{"compound": "COS", "space_group": "R3m", "system": "-1% biaxial strain in the (10-10) plane", "method": "HSE06+D3", "remark": "doubtful", "directionally averaged hole effective mass (harmonic mean) [m0]": 4.074}
{"compound": "orthorhombic ZrPbO3", "space_group": "Amm2, orthorhombic", "method": "DFT (PBEsol)", "directionally averaged hole effective mass (harmonic mean) [m0]": 0.574}
{"compound": "triclinic Bi2Y4Se9", "space_group": "P-1, triclinic", "system": "same cell size and shape as Bi2Sb4Se9", "method": "r2SCAN+D3(BJ)", "directionally averaged hole effective mass (harmonic mean) [m0]": 0.992}
{"compound": "cubic Na3TeF", "space_group": "Pm-3m, cubic", "system": "under biaxial strain of +1% in the (001) plane", "method": "DFT-LDA", "directionally averaged hole effective mass (harmonic mean) [m0]": 0.726, "elastic strain energy [meV atom⁻¹]": 0.985, "direction-averaged in-plane stress σ_ip (positive for tension) [GPa]": 0.810}
{"compound": "monoclinic BiIr2AsS2", "space_group": "P2_1, monoclinic", "method": "mBJ", "directionally averaged hole effective mass (harmonic mean) [m0]": 0.512}
{"compound": "Bi2O2Se", "space_group": "I4/mmm", "system": "-1.5% uniaxial strain along [100]", "method": "OFR2", "directionally averaged hole effective mass (harmonic mean) [m0]": 0.506, "experiment": "unstrained Bi2O2Se (I4/mmm): hole mass = 0.3 m_e (single crystal, transverse, ARPES)"}
{"compound": "cubic PtN2", "space_group": "Pa-3, cubic", "system": "under uniaxial strain of +1% in the [001] direction", "method": "LAK", "remark": "doubtful", "directionally averaged hole effective mass (harmonic mean) [m0]": 0.267}
{"compound": "orthorhombic TiGeO4", "space_group": "Cmmm, orthorhombic", "system": "same cell size and shape as ZrGeO4", "method": "r2SCAN meta-GGA", "directionally averaged hole effective mass (harmonic mean) [m0]": 1.813}
{"compound": "rhombohedral In2YRbI6", "space_group": "R3, rhombohedral", "method": "r2SCAN meta-GGA", "directionally averaged hole effective mass (harmonic mean) [m0]": 0.801}
{"compound": "orthorhombic MoMg3N4", "space_group": "Pmn2_1, orthorhombic", "system": "(010)-plane biaxial strain: +1.5%, cell clamped out of plane", "method": "DFT (PBEsol)", "remark": "doubtful", "directionally averaged hole effective mass (harmonic mean) [m0]": 1.740}
{"compound": "orthorhombic AgH2OCl", "space_group": "Pmma, orthorhombic", "system": "under biaxial strain of +2% in the (001) plane", "method": "DFT (PBEsol)", "remark": "doubtful", "directionally averaged hole effective mass (harmonic mean) [m0]": 0.947}
{"compound": "rhombohedral Ga2Al5P6As", "space_group": "R3m, rhombohedral", "system": "4 GPa", "method": "DFT (PBEsol)", "directionally averaged hole effective mass (harmonic mean) [m0]": 0.381}
{"compound": "NiAs-type BaO", "space_group": "P6_3/mmc, hexagonal", "method": "DFT-LDA", "remark": "doubtful", "directionally averaged hole effective mass (harmonic mean) [m0]": 0.729}
{"compound": "tetragonal GeH8", "space_group": "I-4m2, tetragonal", "system": "1 GPa", "method": "DFT-LDA", "directionally averaged hole effective mass (harmonic mean) [m0]": 1.179}
{"compound": "monoclinic BaSiSe3", "space_group": "C2/m, monoclinic", "method": "EV93", "remark": "doubtful", "directionally averaged hole effective mass (harmonic mean) [m0]": 1.209}
{"compound": "rhombohedral NbScCaBaO6", "space_group": "R3, rhombohedral", "method": "r2SCAN meta-GGA", "directionally averaged hole effective mass (harmonic mean) [m0]": 3.249}